{"formula": "VFeKF6", "sg": "Imma", "xc": "PBE+U", "net magnetic moment μ [μ_B/atom]": 0.00}
{"formula": "CrLi2Te2", "sg": "P-4m2", "xc": "PBE", "net magnetic moment μ [μ_B/atom]": 0.80}
{"formula": "Sn2Ni3Mn3", "sg": "Pm", "xc": "r2SCAN", "net magnetic moment μ [μ_B/atom]": 0.60, "experimental value": "Ni1.5Mn1.5Sn (alloy, Fm-3m): saturation moment per atom 1 μB (3 K, SQUID M(H) extrapolated from 7 T to zero field)"}
{"formula": "CoMgO2", "sg": "R-3m", "xc": "HSE03", "net magnetic moment μ [μ_B/atom]": 0.75}
{"formula": "Mn9V3O16", "sg": "C2", "xc": "PBE+U", "net magnetic moment μ [μ_B/atom]": 0.08}
{"formula": "VSnSe4", "case": "sheet", "xc": "PBEsol", "remark": "doubtful", "net magnetic moment μ [μ_B/atom]": 0.14}
{"formula": "CuAg6Co5", "sg": "P3m1", "case": "-3.6% biaxial strain in the (10-10) plane, other dimensions held", "xc": "r2SCAN", "net magnetic moment μ [μ_B/atom]": 0.76}
{"formula": "Fe", "sg": "I4/mmm", "case": "+2.4% uniaxial strain along [001]", "xc": "PBEsol", "net magnetic moment μ [μ_B/atom]": 0.00, "experimental value": "Fe (bct, I4/mmm): saturation moment per atom 2.2 μB (40 K, 0.8 nm film on MgO(001), Au capped, polarised neutron reflection)"}
{"formula": "MnMoCN", "sg": "P-6m2", "case": "+2.25% shear strain between [0001] and [1-100]", "xc": "PBEsol", "net magnetic moment μ [μ_B/atom]": 0.43}
{"formula": "Co2VP2O9", "sg": "I4cm", "xc": "PBE+U", "net magnetic moment μ [μ_B/atom]": 0.36}
{"formula": "La2TiGaO6", "sg": "R-3", "xc": "PBE", "net magnetic moment μ [μ_B/atom]": 0.10}
{"formula": "Ti2BaSb2S", "sg": "P4/mmm", "xc": "r2SCAN", "net magnetic moment μ [μ_B/atom]": 0.41}
{"formula": "Ga2Co3Fe3C", "sg": "P4mm", "xc": "PBEsol", "net magnetic moment μ [μ_B/atom]": 0.81}
{"formula": "NiCoHfSi2", "sg": "I-4m2", "case": "+1.5% biaxial strain in the (100) plane, other dimensions held", "xc": "PBE", "net magnetic moment μ [μ_B/atom]": 0.17}
{"formula": "Mn3LiKO6", "sg": "C2", "case": "at 12 GPa", "xc": "LDA", "net magnetic moment μ [μ_B/atom]": 0.27}
{"formula": "GdCoNi4", "sg": "Cmmm", "case": "+1% uniaxial strain along [100]", "xc": "WC", "net magnetic moment μ [μ_B/atom]": 1.61}
{"formula": "Co3Rh", "sg": "Pm-3m", "xc": "revPBE", "net magnetic moment μ [μ_B/atom]": 1.52}
{"formula": "AlNi", "sg": "Pm-3m", "case": "on the lattice of PdAl", "xc": "LAK", "net magnetic moment μ [μ_B/atom]": 0.00}
{"formula": "CaMnTe2", "sg": "C2/m", "case": "-0.75% uniaxial strain along [010]", "xc": "revPBE", "net magnetic moment μ [μ_B/atom]": 0.00}
{"formula": "Cs2AuMnCl6", "sg": "P-3m1", "xc": "LAK", "net magnetic moment μ [μ_B/atom]": 0.40}
{"formula": "Mn2SbPSe6", "case": "sheet", "xc": "PBE", "net magnetic moment μ [μ_B/atom]": 0.80}
{"formula": "Bi2MnSe2Te2", "sg": "R3m", "case": "+1% biaxial strain in the (0001) plane", "xc": "rev-vdW-DF2", "net magnetic moment μ [μ_B/atom]": 0.71}
{"formula": "VHf4CN4", "sg": "R3m", "xc": "TPSS", "net magnetic moment μ [μ_B/atom]": 0.13}
{"formula": "PdFe4", "sg": "I4/mmm", "xc": "PBE", "net magnetic moment μ [μ_B/atom]": 2.22}